- VMo4Si3 [I4/mcm], (101) surface: r²SCAN surface energy γ 2.55 J/m^2
- AgIn₂AsS₂ [#119]: HSE06 with independent particles HSE06 high-frequency dielectric constant in the independent-particle approximation 6.99, optical absorption coefficient at 248 nm (HSE06 bands) 62.98 per μm
- Ca₃MoO₆ [#148]: HSE06 calculated Eg^dir 4.11 eV, mass density 3.76 g/cm3, formation energy with respect to competing phases -6 meV per atom
- RbErO2 [R-3m]: r2SCAN+rVV10 mass density 7.21 g/cm3, formation energy with respect to competing phases -126 meV per atom
- MgCoNi [#74]: revTPSS atomic volume 12.9 Å³ per atom
- (10-12)-oriented SrPd₆Sn₄ surface [#187]: GGA-PBEsol surface energy γ 1.11 J/m^2
- C15 NbCo₂: r²SCAN mass density 8.99 g/cm3, formation energy with respect to competing phases 15 meV per atom, E_coh 5.36 eV atom⁻¹, DOS at the Fermi level 0.69 per eV per atom
- BiAl(BO₃)₂ [#148]: a symmetry test for piezoelectricity max. k_t² 0.0 %, largest d33 over all crystal orientations 0.0 pC/N, magnitude of d33 along [001] 0.0 pC/N, e33,max 0.00 C/m², maximum effective transverse piezoelectric coefficient e31,f 0.00 C/m², maximum piezoelectric voltage constant g33 0.0 mV m/N
- Nd₆IrO₁₂ [#148]: r²SCAN (remark: 4f levels left out) calculated Eg^dir 1.28 eV
- Ca₄MnTiO₈ [#2]: r2SCAN+U atomic volume 11.9 Å³ per atom
- AgGa₃As₂Te₂ [#115]: r2SCAN+rVV10 atomic volume 26.1 Å³ per atom
- FeTaO₄ [#13]: r²SCAN atomic volume 10.9 Å³ per atom
- In₄Sb₃As [#215]: r2SCAN+rVV10 phonon mean-free-path at a normalised accumulated thermal conductivity of 0.5 at room temperature (Peierls–Boltzmann equation, r²SCAN) 231.7 nm, Γ_4ph/Γ_total of heat-carrying phonons at room temperature (r2SCAN, BTE) 22.0 %
- Mg₂In₂Se₅ [#164]: r²SCAN heat of formation -1.04 eV atom⁻¹
- MgTiN₂ [#166]: HSE06 calculated Eg^dir 2.56 eV
- Ba5Bi2O2 [P4/mmm]: BSE on r2SCAN linear dichroism in O K-edge XAS 1.12 Mb, energy of the first O K-edge peak below the conduction band minimum (BSE) -1.2 eV
- KNb₇O₉ [#123]: r²SCAN rigidity modulus 119 GPa, E-modulus 300 GPa
- Y2O2(O2) [C2/m]: r²SCAN a-axis lattice thermal conductivity at room temperature (r2SCAN, phonon BTE) 18.05 W/m-K, lattice contribution to the thermal conductivity along b at room temperature (Boltzmann transport, r2SCAN meta-GGA) 18.29 W/m-K, c-axis κ_lat at room temperature from first-principles Boltzmann transport (r²SCAN) 15.83 W/m-K, phonon mean-free-path at a normalised accumulated thermal conductivity of 0.5 at room temperature (Peierls–Boltzmann equation, r²SCAN) 42.2 nm, mean κ_lat at room temperature with no phonon–isotope scattering (r2SCAN phonon BTE) 17.49 W/m-K, Γ_4ph/Γ_total of heat-carrying phonons at room temperature (r2SCAN, BTE) 4.0 %
- (11-20)-oriented ZnBeS₂ surface [#160]: r²SCAN surface energy γ 0.50 J/m^2
- defect chalcopyrite ZnIn₂Te₄: HSE06 calculated Eg^dir 1.69 eV; vs lab value: smallest direct gap = 1.87 eV (reflectivity)
- SrTa₂O₆ [#60]: HSE06 calculated Eg^dir 6.06 eV, calculated band gap with SOC 6.02 eV, mass density 7.45 g/cm3, formation energy with respect to competing phases 39 meV per atom; vs lab value: SrTa2O6 (Pnma): band gap = 4.4 eV (powder, diffuse-reflection absorption spectroscopy); SrTa2O6 (orthorhombic, Pnma): band gap = 4.4 eV
- BaZn2Sn2 [P4/nmm]: r²SCAN heat of formation -0.47 eV atom⁻¹
- CrTaO₄ [#109]: r2SCAN+rVV10 mass density 7.62 g/cm3, formation energy with respect to competing phases -18 meV per atom, E_coh 6.80 eV atom⁻¹
- alpha-Al₂O₃: Boltzmann equation in the hybrid HSE06 HSE06 BTE fraction of phonon thermal conductivity arising from intermode tunneling at room temperature 1.73 %, ratio of largest to smallest principal lattice thermal conductivity at room temperature from the phonon Boltzmann equation at the HSE06 level 1.10, lattice contribution to the thermal conductivity at room temperature, minimized over direction (Boltzmann equation, HSE06 hybrid functional) 34.53 W/m-K, mean fractional phonon linewidth ⟨Γ/ω⟩ at room temperature from HSE06 0.7 %, average lattice thermal conductivity at room temperature (HSE06) 35.72 W/m-K; vs lab value: thermal conductivity = 30 W/(m K) (300 K)
- c-BP: PBEsol, with the gap widened to HSE06's high-frequency dielectric constant with the band gap corrected to the HSE06 value 8.3, static dielectric constant ε0 with a scissor correction to the HSE06 gap 8.4
- Cd₄ZnTe₅ [#160]: HSE06 calculated Eg^dir 1.57 eV; vs lab value: Cd4ZnTe5 (alloy, F-43m): band gap = 1.57 eV (300 K, optical transmission cut-on)
- Mg2HgN2 [I4/mmm]: HSE06 calculated electronic band gap 0.29 eV
- SnSb₂Te₄ [#166]: r2SCAN+rVV10 phonon mean-free-path at a normalised accumulated thermal conductivity of 0.5 at room temperature (Peierls–Boltzmann equation, r²SCAN) 7.7 nm, mean κ_lat at room temperature with no phonon–isotope scattering (r2SCAN phonon BTE) 1.19 W/m-K, Γ_4ph/Γ_total of heat-carrying phonons at room temperature (r2SCAN, BTE) 11.9 %, lattice contribution to the thermal conductivity at room temperature, maximized over direction (Boltzmann equation, r2SCAN functional) 1.48 W/m-K
- Pu₂Ga₃Al [#194]: r²SCAN rigidity modulus 52 GPa, E-modulus 129 GPa
- Y3CuGeSe7 [P63]: an optimally tuned hybrid (PBE-based, with a spin-orbit correction) calculated band gap indirectness (E_dir − Eg) from the optimally tuned hybrid 0.01 eV
- Sc₃Ge₄ [#63]: r2SCAN, from the optical spectrum Drude plasma frequency 3.19 eV
- Zr₄CuO₂ [#63]: r²SCAN rigidity modulus 80 GPa, E-modulus 209 GPa